As measured, CdI2 (CdI2 type, P-3m1) has a Poisson's ratio of 0.305 (298 K, Hill average of single-crystal elastic constants, Brillouin scattering). PBE+D3(BJ) gives cadmium iodide (CdI2) (R-3m, rhombohedral) a single-crystal elastic constant C33 of 22.01 GPa, a single-crystal elastic constant C44 of 5.96 GPa and a Hill-averaged Poisson ratio of 0.279.
Measurements on Se (P3121) find a C33 of 74.1 GPa (hexagonal, single crystal, 300 K), a C44 of 14.9 GPa (hexagonal, single crystal, 300 K), a Poisson's ratio of 0.27 (from measured elastic constants, ultrasonic), a longitudinal speed of sound of 3350 m/s (293 K) and a Debye temperature of 152.5 K (trigonal, single crystal, calorimetric). Measurements on Se (amorphous) find a transverse speed of sound of 0.96 km/s (290 K). PBE+D3 predicts that Se (P3121) has a single-crystal elastic constant C33 of 81.91 GPa, a single-crystal elastic constant C44 of 28.88 GPa, a Hill-averaged Poisson ratio of 0.211, a longitudinal sound speed in the polycrystalline material of 2.985 km/s, a transverse elastic wave velocity in the polycrystal of 1.807 km/s and an elastic Debye temperature θ_D of 199.1 K.
GFN1-xTB (tight binding) gives TiSi5N8 (I-4) a single-crystal elastic constant C33 of 274.9 GPa and a single-crystal elastic constant C44 of 101.8 GPa.
r2SCAN predicts that CoZrP2 (P4/nmm, tetragonal) has a single-crystal elastic constant C33 of 285.0 GPa, a single-crystal elastic constant C44 of 77.33 GPa, a Hill-averaged Poisson ratio of 0.274, a longitudinal sound speed in the polycrystalline material of 6.846 km/s, a transverse elastic wave velocity in the polycrystal of 3.820 km/s and an elastic Debye temperature θ_D of 522.1 K.
Experiment gives SnO2 (P42/mnm) a C33 of 449 GPa (single crystal, ultrasonic pulse superposition), a C44 of 103.1 GPa (cassiterite (rutile structure), 298 K) and a Poisson's ratio of 0.29 (single crystal, Voigt-Reuss-Hill average of ultrasonic elastic constants). r2SCAN predicts that rutile tin dioxide (P42/mnm, tetragonal) has a single-crystal elastic constant C33 of 434.8 GPa, a single-crystal elastic constant C44 of 99.98 GPa and a Hill-averaged Poisson ratio of 0.293.
PBEsol predicts that tin nitride (Sn3N4) (P31c, trigonal) has a single-crystal elastic constant C33 of 184.7 GPa and a single-crystal elastic constant C44 of 42.38 GPa.
PBE predicts that ordered Sc0.5In0.5N (P4/mmm, tetragonal) has a single-crystal elastic constant C33 of 275.6 GPa, a single-crystal elastic constant C44 of 126.3 GPa, a Hill-averaged Poisson ratio of 0.240, a longitudinal sound speed in the polycrystalline material of 7.182 km/s, a transverse elastic wave velocity in the polycrystal of 4.199 km/s and an elastic Debye temperature θ_D of 600.4 K.
PBE predicts that ordered PbS0.5Se0.5 (R-3m, rhombohedral) has a single-crystal elastic constant C33 of 74.16 GPa, a single-crystal elastic constant C44 of 41.22 GPa, a Hill-averaged Poisson ratio of 0.259, a longitudinal sound speed in the polycrystalline material of 3.386 km/s, a transverse elastic wave velocity in the polycrystal of 1.931 km/s and an elastic Debye temperature θ_D of 209.1 K.
RPBE+D3 gives matlockite-type bismuth oxyiodide a single-crystal elastic constant C33 of 25.75 GPa, a single-crystal elastic constant C44 of 11.63 GPa and a Hill-averaged Poisson ratio of 0.245.
PBE+D3(BJ) gives MgAl2As2 (R-3m, rhombohedral) a single-crystal elastic constant C33 of 127.3 GPa and a single-crystal elastic constant C44 of 29.29 GPa.
optB88-vdW gives platinum disulfide (PtS2) (P-3m1, trigonal) (remark: doubtful: it relaxed to a cell whose proportions differ from the given one's by over 8%) a single-crystal elastic constant C33 of 29.81 GPa and a single-crystal elastic constant C44 of 24.82 GPa.
PBEsol gives GaNO4 (I-4, tetragonal) (at the lattice parameters of AlNO4) a single-crystal elastic constant C33 of 70.35 GPa and a single-crystal elastic constant C44 of 36.13 GPa.
LDA predicts that Cs2Na2PBr (P4mm) has a single-crystal elastic constant C33 of 29.06 GPa, a single-crystal elastic constant C44 of 4.89 GPa, a Hill-averaged Poisson ratio of 0.321, a longitudinal sound speed in the polycrystalline material of 2.930 km/s, a transverse elastic wave velocity in the polycrystal of 1.505 km/s and an elastic Debye temperature θ_D of 158.5 K.
PBE+D3(BJ) predicts that BiSbSTe2 (R3m, rhombohedral) has a single-crystal elastic constant C33 of 45.00 GPa, a single-crystal elastic constant C44 of 28.03 GPa and a Hill-averaged Poisson ratio of 0.243.
PBEsol gives wurtzite boron arsenide a single-crystal elastic constant C33 of 375.4 GPa and a single-crystal elastic constant C44 of 107.1 GPa.
r2SCAN predicts that Ga2NP (P-4m2, tetragonal) has a single-crystal elastic constant C33 of 165.3 GPa, a single-crystal elastic constant C44 of 90.53 GPa, a Hill-averaged Poisson ratio of 0.257, a Vickers hardness (empirical model) of 11.11 GPa, a longitudinal sound speed in the polycrystalline material of 6.719 km/s and a transverse elastic wave velocity in the polycrystal of 3.843 km/s.
PBE gives Mo2Ag2Cu (I4mm, tetragonal) a single-crystal elastic constant C33 of 200.7 GPa and a single-crystal elastic constant C44 of 82.35 GPa.
PBE gives Zr2Co2BiSb (R3m, rhombohedral) a single-crystal elastic constant C33 of 202.9 GPa and a single-crystal elastic constant C44 of 80.46 GPa.
In the lab, BP (F-43m) shows a Poisson's ratio of 0.19. GFN1-xTB (tight binding) gives boron phosphide (BP) (P-6m2, hexagonal) a single-crystal elastic constant C33 of 22.85 GPa, a single-crystal elastic constant C44 of 1.22 GPa and a Hill-averaged Poisson ratio of 0.288.
PBE gives PbSi2CGe2 (P3m1, trigonal) a single-crystal elastic constant C33 of 85.26 GPa and a single-crystal elastic constant C44 of 4.01 GPa.
BLYP gives Cu2AlGaO4 (P-3m1) a single-crystal elastic constant C33 of 461.6 GPa, a single-crystal elastic constant C44 of 32.51 GPa, a Hill-averaged Poisson ratio of 0.309, a longitudinal sound speed in the polycrystalline material of 6.597 km/s, a transverse elastic wave velocity in the polycrystal of 3.465 km/s and an elastic Debye temperature θ_D of 514.7 K.
Experimentally, GeTe (R3m) has a Poisson's ratio of 0.27 (resonant ultrasound spectroscopy at room temperature), a longitudinal speed of sound of 2.98 km/s (polycrystal, 300 K, resonant ultrasound), a transverse speed of sound of 1.8 km/s (polycrystal, resonant ultrasound spectroscopy) and a Debye temperature of 166 K (calorimetric, from liquid-helium-range heat capacity). LDA gives α-GeTe (R3m) a single-crystal elastic constant C33 of 64.15 GPa, a single-crystal elastic constant C44 of 46.81 GPa, a Hill-averaged Poisson ratio of 0.196, a longitudinal sound speed in the polycrystalline material of 3.864 km/s, a transverse elastic wave velocity in the polycrystal of 2.377 km/s and an elastic Debye temperature θ_D of 265.9 K.
GFN1-xTB (tight binding) gives germanium carbide (GeC) (R-3m, rhombohedral) a single-crystal elastic constant C33 of 356.1 GPa and a single-crystal elastic constant C44 of 71.15 GPa.
r2SCAN predicts that InAlN2 (P3m1) has a single-crystal elastic constant C33 of 329.6 GPa and a single-crystal elastic constant C44 of 62.85 GPa.
PBE+D3(BJ) predicts that tungsten dioxide (WO2) (P63/mmc, hexagonal) has a single-crystal elastic constant C33 of 58.52 GPa and a single-crystal elastic constant C44 of 10.46 GPa.
PBE gives Ba2ZrSnO6 (P4/mmm, tetragonal) a single-crystal elastic constant C33 of 265.1 GPa and a single-crystal elastic constant C44 of 87.73 GPa.
LDA predicts that YAlN2 (P-6m2, hexagonal) has a single-crystal elastic constant C33 of 319.6 GPa and a single-crystal elastic constant C44 of 121.7 GPa.
WC predicts that CaCdPF (P4/nmm) has a single-crystal elastic constant C33 of 89.00 GPa, a single-crystal elastic constant C44 of 26.48 GPa, a Hill-averaged Poisson ratio of 0.300, a longitudinal sound speed in the polycrystalline material of 4.741 km/s, a transverse elastic wave velocity in the polycrystal of 2.533 km/s and an elastic Debye temperature θ_D of 322.7 K.
PBEsol predicts that YH2F (P4/mmm) has a single-crystal elastic constant C33 of 227.7 GPa and a single-crystal elastic constant C44 of 7.66 GPa.
optB88-vdW predicts that 1T-hafnium diselenide has a single-crystal elastic constant C33 of 37.70 GPa, a single-crystal elastic constant C44 of 9.75 GPa and a Hill-averaged Poisson ratio of 0.232.
rev-vdW-DF2 predicts that rhombohedral tungsten disulfide has a single-crystal elastic constant C33 of 47.43 GPa, a single-crystal elastic constant C44 of 17.02 GPa and a Hill-averaged Poisson ratio of 0.212.
In the lab, GeO2 (rutile structure, P42/mnm) at ambient pressure shows a C33 of 599.4 GPa (298 K) and a C44 of 161.5 GPa (298 K). PBEsol gives argutite (germanium dioxide) (at 5 GPa) a single-crystal elastic constant C33 of 562.6 GPa and a single-crystal elastic constant C44 of 150.3 GPa.